Computed values

When Ni₃AgIn₆ (space group No. 156) (under biaxial strain of -3.6% in the (112̄0) plane, other dimensions fixed) is calculated with PET-MAD-S 1.6 (machine-learned potential), the energy relative to the unstrained cell is 36.25 meV/atom and the mean in-plane stress, positive in tension is -9.709 GPa.

We ran r2SCAN+D3(BJ)-ATM on romarchite (SnO) (+1.5% biaxial strain parallel to (001)) and found that its volume is 17.7 Å³/atom. In the lab, unstrained SnO (P4/nmm) shows a volume of 17.48 Å³/atom (diffraction).

When In₂AlSb₃ (space group No. 44) is calculated with DFT-PBEsol, the calculated smallest direct gap is 0.200 eV.

When w-InN is calculated with HSE03, the calculated band gap is 0.54 eV. Experimentally, it has a band gap of 0.7 eV (300 K, direct).

We ran DFT-r2SCAN on Ge₂Sb₂Se₅ (space group No. 8) (+1.6% biaxial strain parallel to (010)) and found that its energy relative to the unstrained cell is 2.616 meV/atom and its mean in-plane stress, positive in tension is 0.987 GPa.

We ran DFT-r2SCAN on HfTiO₄ (space group No. 47) (-1% biaxial strain parallel to (001)) and found that its longest distance from Ti to its first shell of neighbours is 2.048 Å and its strain normal to the (001) plane is 0.382 %.

When PdCo₃ (space group No. 187) is calculated with DFT-PBE, the volume is 12.2 Å³/atom.

We ran DFT-PBEsol on PbSrTiSnO₆ (space group No. 123) (with the lattice vectors of PbSrZrSnO₆) and found that its hole mass (harmonic mean over directions) is 1.278 m_e.

We ran rigid-ion Morse (force field) on Ba₂TiSnO₆ (space group No. 123) (under biaxial strain of +3% in the (110) plane, other dimensions fixed) and found that its energy relative to the unstrained cell is 24.23 meV/atom and its mean in-plane stress, positive in tension is 8.872 GPa.

When Fe₂PdMn (space group No. 156) (+1% biaxial strain parallel to (0001)) is calculated with DFT-PBEsol (remark: not the ground state; doubtful), the density of states within about 0.2 eV of the Fermi level is 1.189 states/eV per atom, the mean Fermi velocity is 2.670 10⁵ m/s, the spin polarisation near the Fermi level is -12.19 %, the largest spin moment on one atom is 2.300 μB, the energy relative to the unstrained cell is 3.138 meV/atom and the mean in-plane stress, positive in tension is 4.261 GPa.

When HfSiC₂ (space group No. 186) is calculated with DFT-PBE, the volume is 13.3 Å³/atom.

When Ge₂As₂Te₅ (space group No. 164) is calculated with rev-vdW-DF2, the lattice constant a is 4.149 Å, the lattice constant c is 16.68 Å, the density is 6.231 g/cm³, the mean distance to the nearest neighbour is 2.915 Å, the shortest distance from As to its first shell of neighbours is 2.857 Å and the longest distance from As to its first shell of neighbours is 3.029 Å. When it is measured, a = 4.084, c = 17.01 Å (trigonal) and the density is 6.3 g/cm³ (trigonal, X-ray density).

When L12 Ni₃Ge (space group No. 221) (with the lattice vectors of Ni₃Si) is calculated with DFT-r2SCAN (remark: doubtful), the density of states within about 0.2 eV of the Fermi level is 0.456 states/eV per atom.

We ran DFT-PBE on a sheet of In6TeS2Se3 (+1.2% biaxial strain in its plane) (remark: doubtful) and found that its electron affinity is 4.54 eV.

We ran LAK on TaCu (space group Pm-3m) and found that its mean Fermi velocity is 3.390 10⁵ m/s.

When Pt2Si (space group I4/mmm) (+3.6% uniaxial strain along [100], other dimensions held) is calculated with DFT-PBEsol (remark: doubtful), the energy relative to the unstrained cell is 18.54 meV/atom.

When baddeleyite-type TiO₂ (space group No. 14) (-1.5% biaxial strain parallel to (010)) is calculated with DFT-PBEsol, the calculated band gap is 2.08 eV. Experimentally, unstrained TiO2 (phase not stated) has a band gap of 3.05 eV (at T above 800 K).

When Te2SO9 (space group Cmmm) (at 4 GPa) is calculated with DFT-PBEsol, the density of states within about 0.4 eV of the Fermi level is 0.233 states/eV per atom.

We ran DFT-PBEsol on TaNb2N3 (space group P3m1) and found that its density of states within about 0.4 eV of the Fermi level is 0.314 states/eV per atom.

When Li₂TaNbO₆ (space group No. 38) (+1.5% biaxial strain parallel to (100)) is calculated with GW (G0W0@PBEsol), the calculated smallest direct gap is 5.779 eV.

We ran EAM (force field) on Fe₃Pt₆Ni₂Ag (space group No. 12) (+1.2% biaxial strain parallel to (010)) and found that its energy relative to the unstrained cell is 3.525 meV/atom and its mean in-plane stress, positive in tension is 3.565 GPa.

We ran EAM (force field) on hcp Au (space group P63/mmc) (+1.8% shear strain between [1-100] and [0001]) and found that its lowest optical phonon at the zone centre (negative if imaginary) is 48.99 cm⁻¹.

We ran DFT-PBEsol on ThSbTe (space group No. 129) (+0.5% biaxial strain parallel to (001)) and found that its volume is 29.1 Å³/atom.

We ran SevenNet-l3i5 (machine-learned potential) on Ta₂WCN₂ (space group No. 156) and found that its bulk modulus is 342 GPa.